First-principles data

## SmNiH4 [Cmcm], (010) surface, no spin
r2SCAN results
work function: 3.3 eV

## SiPF7 [P213]
r2SCAN+rVV10 results
shear modulus: 6 GPa
Young's modulus: 15 GPa

## GeTa8TeO25 [I-4]
a calculation of effective masses (r2SCAN on HSE06's structure, without spin-orbit coupling) results
holes' distance to the next band at their edge: 0.17 eV

## Li2In2AlGe2As [Cmc21]
r2SCAN results
shear modulus: 33 GPa
Young's modulus: 82 GPa

## Tl2Hg4AlBr3Cl6 [P1]
HSEsol, of the electrons alone, at long wavelengths results
birefringence: 0.299
refractive index: 1.927

## SrLu2H4O2 [I4/mmm]
r2SCAN, averaged at 300 K, over all directions results
mean hole mass: 0.43 mₑ

## AlTi2AsO8 [C222], temperature: 300, mass of: Al, mass: 69.7
Boltzmann equation in the hybrid HSE06, with Al's mass set to 69.7 results
mean lattice thermal conductivity at 300 K by the Boltzmann equation in HSE06, with one element's mass changed: 16.42 W/(m K)
lattice thermal conductivity in its best direction at 300 K by the Boltzmann equation in HSE06, with one element's mass changed: 16.99 W/(m K)
lattice thermal conductivity in its worst direction at 300 K by the Boltzmann equation in HSE06, with one element's mass changed: 16.10 W/(m K)
ratio of the best direction's lattice thermal conductivity to the worst's at 300 K by the Boltzmann equation in HSE06, with one element's mass changed: 1.06
mean lattice thermal conductivity with one isotope of each element at 300 K by the Boltzmann equation in HSE06, with one element's mass changed: 16.47 W/(m K)
mean width of the phonons, as a share of their frequency, at 300 K by the Boltzmann equation in HSE06, with one element's mass changed: 1.32 %

## Rb4Zn9Sb14 (rubidium zinc antimonide) [C2/c]
HSE06 results
net magnetic moment: 0.0 μB per atom

## orthorhombic SiAs2 [Pbam]
r2SCAN+rVV10 results
bulk modulus: 26 GPa

## Al2CTe [I-42d]
r2SCAN results
volume: 19 Å³ per atom

## GdBiFe2O6 (gadolinium bismuth iron oxide) [R3], (0001) face
r2SCAN results
remark: may be polar
surface energy: 1.0 J/m²

## TbNbO4 (terbium niobium oxide) [I41/amd]
r2SCAN results
volume: 15 Å³ per atom
measured: TbNbO4 (C2/c): volume 12.99 Å³/atom (296 K, diffraction)

## ZrSn3O8 (zirconium tin oxide) [Pmmm]
r2SCAN results
calculated band gap: 2.3 eV

## TiAlB4 (titanium aluminum boride) [P6/mmm]
linear response in r2SCAN results
electron-phonon coupling λ: 0.31

## Li5Sr3Si4 (lithium strontium silicide) [P-6]
r2SCAN+rVV10 results
formation energy: -0.2 eV per atom

## YMo(BO3)2 [R-3]
r2SCAN, quasi-harmonic to first order results
mean linear thermal expansion at 300 K by r2SCAN: 2.9 10⁻⁶/K
mean linear thermal expansion from 300 to 1000 K by r2SCAN: 4.1 10⁻⁶/K
mean Grüneisen parameter at 300 K by r2SCAN: 0.57
thermal pressure coefficient at 300 K by r2SCAN: 1.38 MPa/K